Formula & Symmetry & Case & measured & Theory & Remark & Result \\
\hline
Bi2Pd & Fm-3m & - & - & optB88-vdW & - & mean density of states in a window of roughly ±0.2 eV centred on EF 0.375 states/eV per atom; average vF 8.282 10⁵ m/s \\
CuPt2Zn & Fm-3m & - & - & BEEF-vdW & - & mean density of states in a window of roughly ±0.2 eV centred on EF 0.172 states/eV per atom; average vF 10.25 10⁵ m/s \\
Nb4Zr & C2/m & - & - & PBEsol & - & mean density of states in a window of roughly ±0.2 eV centred on EF 1.591 states/eV per atom \\
Fe2Ge4IrRuSr2 & C222 & - & - & LDA & - & mean density of states in a window of roughly ±0.2 eV centred on EF 0.851 states/eV per atom; DOS spin polarization near EF -48.18 %; maximum spin magnetic moment on a single atom 0.907 μB \\
Zr2TiHfN4 & P3m1 & - & - & HISS & - & mean density of states in a window of roughly ±0.2 eV centred on EF 0.235 states/eV per atom \\
Mo4Ru3W & I4/mmm & on the lattice of Ta4WRu3 & - & WC & - & mean density of states in a window of roughly ±0.2 eV centred on EF 1.406 states/eV per atom \\
NbAu3 & P4/nmm & - & - & HSE06 & - & mean density of states in a window of roughly ±0.2 eV centred on EF 0.471 states/eV per atom \\
Cu4Si & Cmmm & - & - & PBEsol & - & mean density of states in a window of roughly ±0.2 eV centred on EF 0.347 states/eV per atom; modulus of rigidity (Hill average) 41.82 GPa; modulus of elasticity (Hill average) 114.3 GPa; ħω_p (directional average) 7.624 eV; direction-averaged resistivity scaling figure of merit (ρ0λ) 7.841 10⁻¹⁶ Ω m²; VRH Poisson's ratio 0.366 \\
MoZr5 & C2/m & - & - & HISS & - & mean density of states in a window of roughly ±0.2 eV centred on EF 0.818 states/eV per atom \\
CrB-type ScSi & - & -3% uniaxial strain along [010], other dimensions held & - & TPSS & - & mean density of states in a window of roughly ±0.2 eV centred on EF 0.514 states/eV per atom; average vF 4.365 10⁵ m/s \\
NiSe2 & P-3m1 & -2.4% biaxial strain in the (0001) plane & - & HISS+SOC & - & mean density of states in a window of roughly ±0.2 eV centred on EF 0.314 states/eV per atom; average vF 5.210 10⁵ m/s \\
C2Hf2NNb & I4mm & - & - & HISS+SOC & - & mean density of states in a window of roughly ±0.2 eV centred on EF 0.222 states/eV per atom \\
P2ScTi2Zr & I4mm & - & - & WC & - & mean density of states in a window of roughly ±0.2 eV centred on EF 0.757 states/eV per atom \\
HfN2Sc3Sn2 & P3m1 & - & - & optB88-vdW & - & mean density of states in a window of roughly ±0.2 eV centred on EF 0.371 states/eV per atom \\
AsLa4PSb2 & P2/m & -1% uniaxial strain along [001] & - & TM & - & mean density of states in a window of roughly ±0.2 eV centred on EF 0.122 states/eV per atom \\
Ta2AlC MAX phase & P63/mmc & -2% biaxial strain in the (11-20) plane & - & LDA & - & mean density of states in a window of roughly ±0.2 eV centred on EF 0.326 states/eV per atom \\
Ga3In2N4Sb & Imm2 & - & - & LDA & - & mean density of states in a window of roughly ±0.2 eV centred on EF 0.140 states/eV per atom \\
MgPdPtSn & Pmmm & - & - & LDA & - & mean density of states in a window of roughly ±0.2 eV centred on EF 0.368 states/eV per atom; average vF 8.270 10⁵ m/s \\
T′-CuLa2O4 & I4/mmm & -0.75% biaxial strain in the (100) plane & - & r²SCAN & - & mean density of states in a window of roughly ±0.2 eV centred on EF 0.109 states/eV per atom; strain-induced change in total energy 1.011 meV/atom; mean in-plane stress σ∥ (positive = tensile) -1.554 GPa \\
CuPdSr2 & R3m & -2% biaxial strain in the (11-20) plane & - & mBEEF & - & mean density of states in a window of roughly ±0.2 eV centred on EF 0.651 states/eV per atom; average vF 4.786 10⁵ m/s \\
bcc In & - & - & In (I4/mmm): plasma energy 10.9 eV (unrestricted Drude plus two-Lorentz fit) & LDA & - & mean density of states in a window of roughly ±0.2 eV centred on EF 0.444 states/eV per atom; average vF 15.58 10⁵ m/s; ħω_p (directional average) 10.93 eV; direction-averaged resistivity scaling figure of merit (ρ0λ) 6.585 10⁻¹⁶ Ω m² \\
BaCuGe2 & R-3m & on the lattice of BaPdGe2 & - & MGGAC & doubtful: the average over energy may be far from the value at the Fermi level itself, and can even change the other way & mean density of states in a window of roughly ±0.2 eV centred on EF 0.448 states/eV per atom \\
Au2CaMgSn & I-4m2 & - & - & HSE06 & - & mean density of states in a window of roughly ±0.2 eV centred on EF 0.476 states/eV per atom \\
LiZr5 & P4/mmm & - & - & LDA & - & mean density of states in a window of roughly ±0.2 eV centred on EF 1.073 states/eV per atom \\